According to HSE03, In3 Pd2 (P3̄m1) ((0001) plane strained biaxially by -0.8%) (remark: doubtful: the k-mesh, or the interpolation on it, may be too coarse; without LO-TO splitting) has a highest phonon wavenumber at q = 0 (without LO–TO splitting) of 180 cm⁻¹.

At the PET-OMat-S (machine-learned potential) level, La6AsP3Se2 (C2) (+0.8% biaxial strain in the (100) plane) (remark: without LO-TO splitting) shows a highest phonon wavenumber at q = 0 (without LO–TO splitting) of 245 cm⁻¹.

At the DFT (PBEsol) level, Hf3 N4 Nb1 (I4/mmm) (remark: without LO-TO splitting) shows a highest phonon wavenumber at q = 0 (without LO–TO splitting) of 548 cm⁻¹.

At the DFT (r2SCAN) level, Li₂GeF₆ (lithium hexafluorogermanate) (P3̄1m) (remark: without LO-TO splitting) shows a highest phonon wavenumber at q = 0 (without LO–TO splitting) of 619 cm⁻¹.

At the DFT (LDA) level, Cd1 Pb1 Sb4 Sn2 (I4̄) ((001) plane strained biaxially by +1.6%) (remark: without LO-TO splitting) shows a highest phonon wavenumber at q = 0 (without LO–TO splitting) of 172 cm⁻¹.

At the PET-OMAD-S (machine-learned potential) level, RhAlCu4 (P4/mmm) (remark: without LO-TO splitting) shows a highest phonon wavenumber at q = 0 (without LO–TO splitting) of 308 cm⁻¹.

At the DFT (PBEsol) level, Mo2 Ni1 Rh1 (Pmm2) (remark: without LO-TO splitting) shows a highest phonon wavenumber at q = 0 (without LO–TO splitting) of 245 cm⁻¹.

At the MACE-MPA-0 (machine-learned potential) level, AuNi3 (Pm-3m) (on the lattice of AuCu3) (remark: without LO-TO splitting) shows a highest phonon wavenumber at q = 0 (without LO–TO splitting) of 186 cm⁻¹.

According to r2SCAN+D3(BJ), CuSiO₃ (copper(II) metasilicate) (Pmma) ((001) plane strained biaxially by +0.5%) (remark: not the ground state; without LO-TO splitting) has a highest phonon wavenumber at q = 0 (without LO–TO splitting) of 1094 cm⁻¹.

At the PET-OMat-S (machine-learned potential) level, Ge1 Pd1 Ru1 (P6₃/mmc) (remark: without LO-TO splitting) shows a highest phonon wavenumber at q = 0 (without LO–TO splitting) of 243 cm⁻¹.

At the DFT (r2SCAN) level, LiLa2CuO2S2 (P-4m2) (+1.6% biaxial strain in the (100) plane) (remark: without LO-TO splitting) shows a highest phonon wavenumber at q = 0 (without LO–TO splitting) of 480 cm⁻¹.

At the rVV10 level, Bi1 F1 Te1 (P3m1) (+0.8% uniaxial strain parallel to [112̄0]) (remark: without LO-TO splitting) shows a highest phonon wavenumber at q = 0 (without LO–TO splitting) of 165 cm⁻¹.

At the PET-OMat-S (machine-learned potential) level, K1 La1 Rb1 Te4 Y1 (P2/m) ((001) plane strained biaxially by -0.8%) (remark: without LO-TO splitting) shows a highest phonon wavenumber at q = 0 (without LO–TO splitting) of 158 cm⁻¹.

At the DFT (PBEsol) level, Ga1 Li1 Pt1 Zr1 (F4̄3m) ((001) plane strained biaxially by +4.5%) (remark: without LO-TO splitting) shows a highest phonon wavenumber at q = 0 (without LO–TO splitting) of 377 cm⁻¹.

According to rVV10, Nb3 Se1 Te8 (C2/m) (sheared by +1.12% between the [100] and [010] axes) (remark: without LO-TO splitting) has a highest phonon wavenumber at q = 0 (without LO–TO splitting) of 223 cm⁻¹.

At the Stillinger-Weber (force field) level, CdZn3Hg2S5Se (Cm) (remark: without LO-TO splitting) shows a highest phonon wavenumber at q = 0 (without LO–TO splitting) of 448 cm⁻¹.

According to DFT (PBEsol), Ag2ZnSiSSe3 (Cm) (-0.8% biaxial strain in the (100) plane) (remark: without LO-TO splitting) has a highest phonon wavenumber at q = 0 (without LO–TO splitting) of 463 cm⁻¹.

At the DFT (r2SCAN) level, Pd2 Pt2 Zn1 (Immm) (remark: without LO-TO splitting) shows a highest phonon wavenumber at q = 0 (without LO–TO splitting) of 209 cm⁻¹.

At the DFT (PBEsol) level, Ca1 Cs1 F1 I3 Rb1 (Imm2) (remark: without LO-TO splitting) shows a highest phonon wavenumber at q = 0 (without LO–TO splitting) of 348 cm⁻¹.

According to DFT (PBEsol), Y3Fe2In (P4/mmm) (remark: without LO-TO splitting) has a highest phonon wavenumber at q = 0 (without LO–TO splitting) of 182 cm⁻¹.

According to rVV10, CuC2N3 (Cmcm) (remark: without LO-TO splitting) has a highest phonon wavenumber at q = 0 (without LO–TO splitting) of 2324 cm⁻¹. When it is measured, the highest zone-centre phonon is 2294 cm⁻¹ (powder, Raman and infrared spectroscopy).

At the rigid-ion Morse (force field) level, Ca₂SnO₄ (dicalcium stannate) (Pbam) ((001) plane strained biaxially by +1.5%) (remark: without LO-TO splitting) shows a highest phonon wavenumber at q = 0 (without LO–TO splitting) of 706 cm⁻¹.

According to CHGNet 0.3.0 (machine-learned potential), Nb1 Pt2 (Immm) (+1% uniaxial strain parallel to [010]) (remark: doubtful: it relaxed to a cell whose proportions differ from the given one's by over 8%; without LO-TO splitting) has a highest phonon wavenumber at q = 0 (without LO–TO splitting) of 115 cm⁻¹.

At the MACE-MPA-0 (machine-learned potential) level, Al1 Cu2 Ir1 (F4̄3m) (remark: without LO-TO splitting) shows a highest phonon wavenumber at q = 0 (without LO–TO splitting) of 285 cm⁻¹.

At the hybrid DFT (HSE06) level, Cr1 Rb1 S2 (R3m) ((101̄0) plane strained biaxially by -2%) (remark: without LO-TO splitting) shows a highest phonon wavenumber at q = 0 (without LO–TO splitting) of 354 cm⁻¹.

According to DFT (PBEsol), Ba2 Cu1 Pd1 (R3m) (remark: without LO-TO splitting) has a highest phonon wavenumber at q = 0 (without LO–TO splitting) of 170 cm⁻¹.

At the PET-MAD-S 1.6 (machine-learned potential) level, Cu1 Ga1 Mg4 (I422) ((100) plane strained biaxially by +1.5%) (remark: without LO-TO splitting) shows a highest phonon wavenumber at q = 0 (without LO–TO splitting) of 268 cm⁻¹.

According to DFT (r2SCAN), Cs1 Nb1 Rb2 Se3 Te1 (Cm) (+3% uniaxial deformation along [010], cell otherwise fixed) (remark: without LO-TO splitting) has a highest phonon wavenumber at q = 0 (without LO–TO splitting) of 318 cm⁻¹.

According to DFT (r2SCAN), Cd1 O4 Zn3 (P3m1) (remark: without LO-TO splitting) has a highest phonon wavenumber at q = 0 (without LO–TO splitting) of 583 cm⁻¹.

At the PET-MAD-S 1.6 (machine-learned potential) level, C1 Mo1 V1 (I4̄2d) (remark: without LO-TO splitting) shows a highest phonon wavenumber at q = 0 (without LO–TO splitting) of 714 cm⁻¹.

At the DFT (PBEsol) level, Al5 As1 P4 (Imm2) (under an applied pressure of 2 GPa) (remark: without LO-TO splitting) shows a highest phonon wavenumber at q = 0 (without LO–TO splitting) of 455 cm⁻¹.

At the DFT (PBEsol) level, Rh2 Sn2 Sr1 (I4/mmm) (remark: without LO-TO splitting) shows a highest phonon wavenumber at q = 0 (without LO–TO splitting) of 228 cm⁻¹.